DFT results

layered hexagonal polymorph of GaN (kept unbuckled) with magnesium on 6.25% of the metal sites and 2.08% of the nitrogen sites vacant for charge balance, zero pressure, one Ga45Mg3N47 SQS
functional: LDA
remark: not checked against measurements
lattice constant a: 3.310 Å
lattice constant c: 4.596 Å

Al0.83Sc0.17N (wurtzite), Y content 8.33% of cation sites, zero pressure, one Al36Sc8Y4N48 SQS
functional: PBEsol
remark: not checked against measurements
lattice constant a: 3.252 Å
lattice constant c: 5.023 Å

LuOs2Si2 in I4/mmm, No. 139
functional: r2SCAN
lattice constant a: 4.144 Å
lattice constant c: 9.479 Å
lab value: a = 4.12, c = 9.573 Å

Zn-Hf codoped zincblende GaN with 4.17% and 4.17% of the cations replaced, respectively, zero pressure, one Ga44Zn2Hf2N48 SQS
functional: r2SCAN+rVV10
remark: not checked against measurements
lattice constant a: 4.512 Å

rutile TiO2 with 4 Ga for Ti and 4 Ta for Ti in 8 formula units, lowest arrangement found, stress-free, space group P-421m, the ideal rutile cell's axes a ≤ b
functional: LDA
remark: not checked against measurements
lattice constant a: 4.601 Å
lattice constant b: 4.601 Å
lattice constant c: 3.011 Å
volume per formula unit: 31.87 Å³

rock salt GaN with Zn on 8.33% of the cation sites and Ta on 4.17% of the cation sites, stress-free, one quasi-random Ga42Zn4Ta2N48 cell
functional: r2SCAN
remark: not checked against measurements
lattice constant a: 4.245 Å

(Li, Ti)-codoped w-AlN with Li on 8.33% and Ti on 16.7% of cation sites, zero pressure, one Al36Ti8Li4N48 SQS
functional: r2SCAN+rVV10
remark: not checked against measurements
lattice constant a: 3.157 Å
lattice constant c: 4.959 Å

zinc blende AlN with Sc on 50% of the cation sites, stress-free, one quasi-random Al24Sc24N48 cell
functional: r2SCAN
lattice constant a: 4.621 Å

polar orthorhombic (Pca21) Hf0.5Zr0.5O2 with Ge on 6.25% of the cation sites, stress-free, one quasi-random Hf15Zr15Ge2O64 cell
functional: r2SCAN
remark: not checked against measurements
lattice constant a: 5.302 Å
lattice constant b: 5.028 Å
lattice constant c: 5.065 Å

B3-type Al0.67Sc0.33N with B at 16.7% cation-site occupancy, zero pressure, one Al24Sc16B8N48 SQS
functional: r2SCAN
remark: not checked against measurements
lattice constant a: 4.466 Å

GaN (wurtzite), B content 8.33% of cation sites, (0001) film, in-plane biaxial strain +2%, a single quasi-random Ga44B4N48 configuration
functional: r2SCAN+rVV10
remark: not checked against measurements
lattice constant a: 3.188 Å
lattice constant c: 5.044 Å

(Be, Si)-codoped w-AlN with Be on 4.17% and Si on 4.17% of cation sites, zero pressure, one Al44Be2Si2N48 SQS
functional: PBEsol
remark: not checked against measurements
lattice constant a: 3.096 Å
lattice constant c: 4.958 Å

wurtzite AlN with La on 33.3% of the cation sites, (0001) film at -1% biaxial strain, one quasi-random Al32La16N48 cell
functional: r2SCAN
remark: not checked against measurements
lattice constant a: 3.352 Å
lattice constant c: 5.457 Å

(Zn, Zr)-codoped w-GaN with Zn on 4.17% and Zr on 4.17% of cation sites, zero pressure, one Ga44Zn2Zr2N48 SQS
functional: r2SCAN+rVV10
remark: not checked against measurements
lattice constant a: 3.198 Å
lattice constant c: 5.189 Å

layered hexagonal (held flat) Ga0.75Sc0.25N with La on 2.08% of the cation sites, stress-free, one quasi-random Ga35Sc12LaN48 cell
functional: r2SCAN+rVV10
remark: not checked against measurements
lattice constant a: 3.436 Å
lattice constant c: 4.591 Å

wurtzite AlN with Lu on 25% of the cation sites, stress-free, one quasi-random Al36Lu12N48 cell
functional: HSE06
remark: not checked against measurements
lattice constant a: 3.266 Å
lattice constant c: 5.080 Å

Ruddlesden-Popper Ca2ZrO4, (001) film at 0% biaxial strain, space group Pbca, the ideal Ruddlesden-Popper cell's axes a ≤ b
functional: LDA
remark: not checked against measurements
lattice constant a: 4.006 Å
lattice constant b: 4.006 Å
lattice constant c: 11.616 Å
volume per formula unit: 93.18 Å³
mean bond angle at the anions that join octahedra: 146.3 degrees

Al3Ir in P63/mmc, No. 194
functional: r2SCAN
lattice constant a: 4.272 Å
lattice constant c: 7.745 Å
lab value: c = 7.756 Å (Na3As type)

(Mg, Hf)-codoped w-AlN with Mg on 16.7% and Hf on 16.7% of cation sites, (0001) film, in-plane biaxial strain -1%, a single quasi-random Al32Mg8Hf8N48 configuration
functional: PBEsol
remark: not checked against measurements
lattice constant a: 3.211 Å
lattice constant c: 5.087 Å

La-doped wurtzite AlN with La on 16.7% of cation sites, confined to alternate (0001) planes, fully relaxed Al40La8N48 supercell
functional: HSE06
remark: not checked against measurements
lattice constant a: 3.246 Å
lattice constant c: 5.216 Å

SrSn in Cmcm, No. 63, cell edges c, a, b in order of increasing length
functional: r2SCAN
lattice constant a: 5.093 Å
lattice constant b: 12.085 Å
lattice constant c: 4.534 Å
lab value: a = 5.045, b = 12.04, c = 4.494 Å (on the paper's own axes)

B3-type GaN with Dy at 16.7% cation-site occupancy, zero pressure, one Ga40Dy8N48 SQS
functional: PBEsol
remark: not checked against measurements
lattice constant a: 4.618 Å

Si-doped, O-deficient polar orthorhombic Pca2_1 HfO2 with Si on 6.25% of cation sites and uncompensated vacancies on 1.56% of O sites, zero pressure, one Hf30Si2O63 SQS
functional: PBEsol
remark: not checked against measurements
lattice constant a: 5.244 Å
lattice constant b: 4.984 Å
lattice constant c: 4.998 Å

MnP-type platinum monogermanide in Pnma, No. 62, c > a > b
functional: r2SCAN
lattice constant a: 5.773 Å
lattice constant b: 3.714 Å
lattice constant c: 6.125 Å
lab value: a = 5.732, b = 3.701, c = 6.088 Å (diffraction, on the paper's own axes)